Simulation summary

WTiO$_{5}$ [Pmn2$_{1}$], +2.4% biaxial strain parallel to (001) by r2SCAN => d$_{max}$ from O to its first coordination shell 2.027 angstrom, ε$_{⊥}$ (normal to the (001) plane) -1.820 %
AuCuTe [Cmcm] by TPSS => calculated VBM–CBM gap 0.00 eV
Sn3SiO8 [Immm] by LDA (remark: doubtful: it includes the strain energy of another functional's geometry) => formation energy from the elements -2.24 eV/atom
SnGeSSe [Pm], -1.5% biaxial strain parallel to (001) by r2SCAN+rVV10 => d$_{max}$ from S to its first coordination shell 2.621 angstrom, ε$_{⊥}$ (normal to the (001) plane) 0.768 %
HgZnS$_{2}$ [P3m1], in the CdHgS$_{2}$ lattice by optB88-vdW => elastic stiffness coefficient c$_{33}$ 75.43 GPa, elastic stiffness coefficient c$_{44}$ 15.83 GPa, Poisson's ratio (Voigt–Reuss–Hill average) 0.272, polycrystalline longitudinal sound velocity 3.272 km s⁻¹, shear sound speed (polycrystalline) 1.830 km s⁻¹, Θ$_{D}$ (elastic) 202.7 K
cubic perovskite PbCsF$_{3}$ by PBEsol => average electron effective mass 0.40 mₑ
SnPdNiAg [P3m1] by PBEsol => Fermi velocity averaged over the Fermi surface 3.621 10⁵ m/s
Al5InTe3Se3, sheet by r2SCAN => hole effective mass m$_{h}$* harmonically averaged over directions 2.173 mₑ
Ga$_{2}$TeSe [P-6m2], -2.4% biaxial strain parallel to (0001) by HSE06 => calculated VBM–CBM gap 1.36 eV [observed: GaTe0.5Se0.5 (alloy, monoclinic, C2/m): band gap 1.8 eV (nanostructure, photoluminescence)]
VAsCl [Amm2], -1.5% biaxial strain parallel to (100) by PBE+D3(BJ) => mean atomic volume 17.3 A^3/atom
diamond (C) by PBEsol => compression modulus 451 GPa [observed: bulk modulus 442 GPa (diamond, isothermal)]
TaIr$_{2}$VO$_{8}$ [Cmm2] by r2SCAN => mass density 9.521 g/cm³, mean nearest-neighbour distance 1.931 angstrom, unit-cell edge length a 6.585 angstrom, unit cell dimension b 6.675 angstrom, lattice constant c 5.907 angstrom, average of the 6 shortest interatomic distances from the Ir site 2.029 angstrom
In3GaP4 [Amm2], +0.75% biaxial strain in the (001) plane by PBEsol => average electron effective mass 0.06 mₑ
SnS [Cmce] by LDA => hole effective mass m$_{h}$* harmonically averaged over directions 0.126 mₑ [observed: SnS (orthorhombic, Pnma): hole mass 0.95 m_e (density-of-states)]
LiPO$_{2}$ [P4mm] by r2SCAN => average electron effective mass 0.56 mₑ
shandite In$_{2}$Co$_{3}$S$_{2}$, strained +0.75% in shear between [0001] and [11-20] by PBEsol => D(E) averaged from about 0.2 eV below to about 0.2 eV above E$_{F}$ 0.718 states/eV per atom, strain energy 0.128 meV per atom, σ$_{shear}$ 0.382 GPa